According to TM, La₃RhTe₂ [I4/mmm, No. 139] has a cell volume per atom of 31 A^3/atom.
At the r2SCAN level, Cd₃Be₂Se₃Te₂ [R3m, No. 160] (pressurized to 4 GPa) shows a cell volume per atom of 21 A^3/atom.
According to r2SCAN, MgCdO2 [P4/mmm] has a cell volume per atom of 12 A^3/atom.
According to mBEEF, Ba2ZrS2Te2 [I4/mmm] (+1.5% uniaxial strain along [001]) has a cell volume per atom of 33 A^3/atom.
According to PBEsol, ZnAsP [R3m, No. 160] has a cell volume per atom of 17 A^3/atom.
According to PBEsol, ScCsTe₂O₈ [P3̄m1, No. 164] has a cell volume per atom of 20 A^3/atom.
At the r2SCAN level, Sr₄N₂BrI [R3̄m, No. 166] shows a cell volume per atom of 26 A^3/atom.
At the HSE06 level, CuAu-ordered CuInS2 [P-4m2] (+1% uniaxial strain along [110]) shows a cell volume per atom of 21 A^3/atom. When unstrained CuInS2 (I-42d) is measured, the volume is 21.04 Å³/atom (diffraction).
At the r2SCAN+rVV10 level, C₅H₁₀N₂NiO₈ [P1̄, No. 2] (pressurized to 2 GPa) shows a cell volume per atom of 8 A^3/atom. In the lab, C5H10N2NiO8 (P-1) at ambient pressure shows a volume of 9.37 Å³/atom (200 K, diffraction).
According to HSE06+D3, BiBr₃ [R3̄, No. 148] has a cell volume per atom of 37 A^3/atom. In experiments on BiBr3 (C2/m), the volume is 36.37 Å³/atom (diffraction).
According to SevenNet-0 (machine-learned potential), HfIrNi [Cmcm, No. 63] has a cell volume per atom of 16 A^3/atom.
According to PBEsol, Pb₂CuWO₆ [C2/m, No. 12] has a cell volume per atom of 13 A^3/atom.
At the r2SCAN level, CsRbK₂Ca₄Bi₄ [I4mm, No. 107] shows a cell volume per atom of 43 A^3/atom.
According to r2SCAN, ScAg₅As [P4/mmm, No. 123] (+2% (001) biaxial strain) has a cell volume per atom of 19 A^3/atom.
At the SevenNet-l3i5 (machine-learned potential) level, CuAu-I ordered InGaAs₂ shows a cell volume per atom of 27 A^3/atom.
At the r2SCAN level, Li₂AgAsSeS₃ [Cm, No. 8] (+2.4% (100) biaxial strain) shows a cell volume per atom of 22 A^3/atom.